WSTe (P63mc), sheet, 2 layers | r2SCAN (remark: doubtful) | ionization potential: 3.15 eV
ordered W0.5Mo0.5Se2, 2D sheet | PBEsol | ionization potential: 5.25 eV
cubic AlAs, (110) surface plane, film 14.1 angstroms in thickness | PBEsol | ionization potential: 5.32 eV [measured: AlAs (F-43m): ionisation energy = 6 eV]
TiO2-II, (010) surface plane, film 11.2 angstroms in thickness | PBE | ionization potential: 7.09 eV [measured: TiO2 (anatase, I41/amd): ionisation energy = 7.3 eV (valence band maximum relative to vacuum)]
SnSi2Ge3 (P3m1), (11-20) surface plane, H-terminated 6.1 Å slab | PBEsol | ionization potential: 4.67 eV
galena (PbS), (110) surface plane, film 18.8 angstroms in thickness | r2SCAN+rVV10 | ionization potential: 4.37 eV [measured: PbS (Fm-3m): ionisation energy = 5 eV (photoemission threshold)]
MoSSe (P-3m1), sheet, 3 layers | PBE+D3(BJ) (remark: doubtful) | ionization potential: 5.23 eV
ZrNCl, I-on-Cl substitution in a sheet, substituted fraction x = 1/8 | PBE (remark: doubtful) | ionization potential: 6.48 eV
TlAlPAs (P3m1), (11-20) surface plane, film 6.2 angstroms in thickness | optB88-vdW | ionization potential: 5.56 eV
SnGe3 (R3m), (11-20) surface, 4.2 Å film, hydrogen-capped | revPBE+D3(BJ) | ionization potential: 4.88 eV
matlockite PbFCl, (100) surface plane, film 10.2 angstroms in thickness | PBE+SOC | ionization potential: 6.45 eV
chalcopyrite ZnSnAs2 (I-42d), (110) surface plane, film 4.1 angstroms in thickness | SCAN | ionization potential: 5.29 eV
InBr3, 2D sheet | PBEsol | ionization potential: 7.27 eV
epsilon-InSe, 2D sheet, 3L | r2SCAN+rVV10 | ionization potential: 5.76 eV
2H-MoTe2 (P63/mmc), 2D sheet, 1L | LDA | ionization potential: 5.15 eV [measured: MoTe2 (P63/mmc): ionisation energy = 4.9 eV ((0001) face, photoemission)]
Ga6Te2SSe3, 2D sheet | PBE (remark: doubtful) | ionization potential: 5.55 eV
ordered Si0.5Ge0.5 (Ama2), (010) surface plane, H-terminated 16.6 Å slab | PBE0@PBE | ionization potential: 5.27 eV
LuN (Fm-3m), (001) surface plane, film 14.1 angstroms in thickness | TPSS | ionization potential: 3.22 eV
SnAsSe3 (R-3), 2D sheet, 1L | LDA | ionization potential: 5.31 eV
InGa2As3 (Imm2), (100) surface plane, film 4.1 angstroms in thickness | r2SCAN+D3(BJ)-ATM | ionization potential: 5.39 eV
zincblende CdTe, (110) surface plane, film 9.1 angstroms in thickness | revPBE+D3 | ionization potential: 5.13 eV [measured: ionisation energy = 5.8 eV ((110) face)]
Mo2Se3Te, sheet | HSE06 | ionization potential: 5.58 eV
SnPbS2 (P4/mmm), (110) surface plane, film 5.9 angstroms in thickness | LDA | ionization potential: 4.58 eV
ordered CdI1.5Cl0.5 (R-3m), 2D sheet, 3L | PBE+D3(BJ) | ionization potential: 6.30 eV